Simulation summary

[HSE06 hybrid DFT] HgInAlTe4 (space group I-4), uniaxial strain ∥ [110]: +2.4%: computed band gap = 1.62 eV
[GGA-PBEsol] LaRuSi (space group P4/nmm), -4.5% (001) biaxial strain: lowest optical phonon at the zone centre (negative if imaginary) = 98.64 cm⁻¹
[PET-MAD-S 1.6 (machine-learned potential)] Si3Ge2Sn (space group P3m1): shear modulus (Hill average) = 38.87 GPa, Young's modulus (Hill average) = 98.24 GPa, elastic constant C11 = 124.3 GPa, elastic constant C12 = 43.11 GPa, elastic constant C13 = 36.55 GPa, elastic constant C33 = 142.6 GPa
[GGA-PBE] TiTaSiGe (space group Pmmm): density of states within about 0.2 eV of the Fermi level = 0.480 states/eV per atom
[revPBE] CeAg2Ga2 (space group I4/mmm): net magnetic moment = 0.13 μB/atom
[GGA-PBE] ordered Ge0.5Si2.5N4 (space group I-4), +1.6% (001) biaxial strain: computed band gap = 3.45 eV
[revPBE] Y2S2Te (space group I41md): computed band gap = 1.90 eV
[rev-vdW-DF2] MnSnS3 (space group R3m): density of states within about 0.2 eV of the Fermi level = 0.410 states/eV per atom, spin polarisation near the Fermi level = -64.64 %, largest spin moment on one atom = 2.843 μB
[CHGNet 0.3.0 (machine-learned potential)] In (space group Fm-3m): volume = 27.8 Å³/atom; vs measured: In (I4/mmm): volume 26.14 Å³/atom (diffraction)
[GGA-PBEsol] rhombohedral KNbO3 (space group R3m): lattice constant a = 5.657 Å, lattice constant c = 6.946 Å, density = 4.659 g/cm³, mean distance to the nearest neighbour = 2.073 Å, shortest distance from Nb to its first shell of neighbours = 1.902 Å, longest distance from Nb to its first shell of neighbours = 2.111 Å; vs measured: KNbO3 (Amm2): density 4.59 g/cm³ (298 K)
[GFN1-xTB (tight binding)] GeSi5 (space group P3m1): elastic constant C44 = 39.33 GPa, Poisson's ratio (Hill average) = 0.273, Vickers hardness (empirical estimate) = 6.701 GPa, longitudinal speed of sound in a polycrystal = 7.337 km/s, transverse speed of sound in a polycrystal = 4.099 km/s, elastic Debye temperature = 482.5 K
[HSE06@PBE] TaNbO5 (space group P2/m), shear strain of +3.38% between the [010] and [100] directions (remark: doubtful: the cells may differ in a second way, such as a distortion that only some of them made, so their differences needn't come from the stated change): computed band gap = 3.86 eV
[PET-OMat-S (machine-learned potential)] ordered In0.5Al0.5P0.5Sb0.5 (space group P3m1), +1% (10-10) biaxial strain: volume = 28.3 Å³/atom
[GGA-PBEsol] Fe2Co3Ni3 (space group P-4m2), shear strain of +1.5% between the [110] and [001] directions: mean distance to the nearest neighbour = 2.434 Å, shortest distance from Co to its first shell of neighbours = 2.432 Å, longest distance from Co to its first shell of neighbours = 2.480 Å
[PBE+U] Rb2CaMnF6 (space group P4/mmm): volume = 17.2 Å³/atom
[HSE03] half-Heusler TaFeSb: computed smallest direct gap = 2.190 eV